First-principles data

| Crystal | Symmetry | Case | experiment | Method | Remark | Result |
|---|---|---|---|---|---|---|
| PbGeSi4N8 | No. 82 | +1.5% shear strain between [100] and [001] | - | mBJ | - | calculated band gap 2.84 eV |
| CuAu5In2 | No. 25 | - | - | WC | doubtful: the k-mesh, or the interpolation on it, may be too coarse | density of states within about 0.2 eV of the Fermi level 0.321 states/eV per atom |
| Ga7AsSb6 | No. 119 | - | - | HSE06 | - | calculated band gap 0.68 eV |
| CoNi2Ge | No. 123 | - | - | vdW-DF-C09 | - | density of states within about 0.2 eV of the Fermi level 1.019 states/eV per atom; mean Fermi velocity 1.575 10⁵ m/s; spin polarisation near the Fermi level -36.21 %; largest spin moment on one atom 0.531 μB |
| K3Rb3H4Br2 | C2 | - | - | HISS | - | calculated smallest direct gap 5.097 eV; shear modulus (Hill average) 7.04 GPa; Young's modulus (Hill average) 17.86 GPa; Poisson's ratio (Hill average) 0.268; longitudinal speed of sound in a polycrystal 3.008 km/s; transverse speed of sound in a polycrystal 1.694 km/s |
| MgRuCo2C | No. 123 | -1.5% biaxial strain in the (001) plane | - | r2SCAN | doubtful | volume 11.3 Å³/atom |
| C5H4N2O2 | No. 11 | -3% uniaxial strain along [010], other dimensions held | - | r2SCAN+D3(BJ) | - | energy relative to the unstrained cell 0.733 meV/atom; uniaxial stress, positive in tension -0.851 GPa |
| CoAu2Sn4 | C2/m | - | - | PBEsol | - | density of states within about 0.2 eV of the Fermi level 0.460 states/eV per atom |
| CdAl4Sb4Te | No. 160 | - | - | SCAN+rVV10 | doubtful | electron effective mass 0.34 m_e |
| orthorhombic monostrontium ruthenate | - | - | band gap 0 eV (a metal, no gap) | rMS-RPBEl | - | calculated band gap 0.00 eV |
| Pt5NiGeSi2 | No. 119 | - | - | PET-OMat-S (machine-learned potential) | - | formation energy -0.56 eV/atom |
| CdHg3STe3 | No. 38 | +2% biaxial strain in the (001) plane | - | Stillinger-Weber (force field) | - | volume 31.9 Å³/atom |
| Fe4Pt3Pd | C2/m | - | - | PBEsol | - | density of states within about 0.2 eV of the Fermi level 0.643 states/eV per atom; spin polarisation near the Fermi level -38.51 %; largest spin moment on one atom 2.925 μB |
| Pd2Pt2Ni3 | No. 65 | - | - | PBEsol | - | calculated band gap 0.00 eV |
| Au4Si | P4/nmm | - | - | PBEsol | - | formation energy -0.03 eV/atom |
| Co6BGa2 | No. 189 | spins alternating (0001) planes | - | AM05 | - | magnetic moment 0.00 μB/atom |